DFT results

compound & symmetry & system & functional & remark & result & measured \\
\hline
SnGe$_5$ & P3m1 & under 6 GPa pressure & DFT (PBE) & - & change in volume -8.602 % & - \\
bcc Fe & Im-3m & - & EAM (force field) & - & volume 12 Å³/atom & volume 11.64 Å³/atom (10 K, diffraction) \\
MgMnSeTe & Pmm2 & - & WC & doubtful: it includes the strain energy of another functional's geometry & formation energy -0.6 eV/atom & - \\
wurtzite magnesium telluride & P6$_3$mc & biaxially strained by -3.6% in the (0001) plane & DFT (PBE) & - & theoretical smallest direct gap 2.330 eV & unstrained MgTe (β, wurtzite, P63mc): band gap 3.49 eV (direct) \\